Calculated properties

* monoclinic Au5Sn [C2/m, monoclinic]: N12 average DOS within approximately ±0.4 eV of the Fermi level 0.319 states/eV per atom
* 15R-ZnS, uniaxial ε_[1-100] = -4.5%, ε_⊥ = 0: DFT-PBEsol (remark: without LO-TO splitting) highest phonon wavenumber at q = 0 (without LO–TO splitting) 357 cm-1 [experiment: unstrained ZnS (F-43m): highest zone-centre phonon 277 cm⁻¹ (Raman scattering at room temperature)]